Crystal	Space group	System	lab value	Functional	Result
nitratine (NaNO<sub>3</sub>)	No. 167	-	volume = 12.50 Å³/atom (diffraction)	SevenNet-l3i5+D3(BJ) (machine-learned potential)	average volume per atom 12 Å³/atom
Ba<sub>2</sub>TiSnO<sub>6</sub>	No. 123	+4.5% [110] uniaxial strain, lateral dimensions fixed	-	PET-OMat-S (machine-learned potential)	E(ε) − E(0) 22.02 meV per atom; uniaxial stress (tension positive) 10.76 GPa
HfZr<sub>2</sub>NbO<sub>8</sub>	No. 10	-	-	MACE-MPA-0 (machine-learned potential)	bulk modulus 248 GPa
MgZnCu	No. 74	-	-	LDA	cell length a 4.910 Å; b-axis lattice constant 4.958 Å; cell parameter along the c axis 6.913 Å; theoretical density 6.047 g/cc; average distance from each atom to its closest neighbor 2.588 Å; shortest Mg–X distance (X in the first shell) 2.854 Å